Calculated properties

| crystal | symmetry | case | measured | functional | remark | result |
|---|---|---|---|---|---|---|
| LuCuO2 | P6_3/mmc | Lu-site Ti (Ti(Lu)), site fraction 1/8 | - | DFT-PBEsol | - | ΔE_sub 2.25 eV |
| Ta3Ru | Pm-3n | neutral N interstitial, 32-atom cell, Ta-rich | - | r2SCAN+SOC | doubtful: it includes the strain energy of another functional's geometry | formation energy E_f 0.03 eV |
| Ba2Ir3AgSn4 | P-4m2 | neutral vacancy on the Sn sublattice (V(Sn)) (site 3 of 3), 30-atom host supercell, chemical potentials taken from the elemental phases | - | DFT-HSE06 | doubtful: it includes the strain energy of another functional's geometry | formation energy E_f 1.24 eV |
| La2Ni2GeSi | P4mm | Si-site Cu (Cu(Si)), site fraction 1/4 | - | vdW-DF-cx | doubtful: it includes the strain energy of another functional's geometry | ΔE_sub 1.67 eV |
| ScMnPb | P-62m | - | - | PET-OMat-S (machine-learned potential) | - | volume per atom 21.2 A^3/atom |
| Ba6AgN | R-3 | neutral H interstitial, 32-atom cell, from the pure elements | - | PET-MAD-S 1.6 (machine-learned potential) | - | formation energy E_f -0.87 eV |
| SrPdSb | I4_1md | - | - | DFT-PBEsol | - | C33 128.3 GPa; C44 24.70 GPa; Poisson's ratio from the Hill-averaged bulk and shear moduli 0.333; longitudinal wave speed cL in a polycrystal 3.846 km s⁻¹; polycrystalline transverse sound velocity 1.923 km s⁻¹; Debye temperature (elastic) 215.9 K |
| Ir3Rh | - | (111) film, about 9 Å thick, with Fe for the outermost Rh | - | PBEsol+DMFT | - | highest long-lived on-site d-electron moment in the paramagnetic (PM) phase 2.128 μB; max. d-shell μ_inst 2.576 μB |
| Fe2AlGe | Pm-3m | neutral Al on the Fe site (Al(Fe)), supercell size: 32 atoms | - | DFT-PBEsol | - | DOS near EF (about ±0.4 eV) 0.808 states/eV per atom |
| wurtzite CdTe | P63mc | (10-10) surface, 7.9 Å film | CdTe (F-43m): ionisation energy = 5.8 eV | DFT-r2SCAN | - | valence band maximum below the vacuum level 5.56 eV |
| Sb2Se3 | C2/m | - | Sb2Se3 (Pnma): volume = 26.92 Å³/atom (diffraction) | rev-vdW-DF2 | - | volume per atom 27.1 A^3/atom |
| Mn3CoSi | P213 | - | - | PET-OMat-S (machine-learned potential) | without LO-TO splitting | maximum zone-center phonon frequency (no LO-TO splitting) 382 cm^-1 |
| Al2InGaSe2S2 | Cm | - | - | PET-MAD-S 1.6+D3(BJ) (machine-learned potential) | - | volume per atom 24.6 A^3/atom |
| TlCuTiTe3 | P-1 | neutral Tl on the Te site (Tl(Te)) (next to 3 Ti), 36-atom host supercell, chemical potentials taken from the elemental phases | - | DFT-HSE06 | doubtful: it includes the strain energy of another functional's geometry | formation energy E_f 2.09 eV |
| NiGaSn | F-43m | neutral Sn interstitial (Sn(i)), supercell size: 24 atoms | - | DFT-r2SCAN | - | DOS near EF (about ±0.4 eV) 0.326 states/eV per atom |
| AgNiSO4F | P-1 | neutral Ni on the S site (Ni(S)), 32-atom host supercell, chemical potentials taken from the elemental phases | - | MS-PBEl | doubtful: it includes the strain energy of another functional's geometry | formation energy E_f 4.78 eV |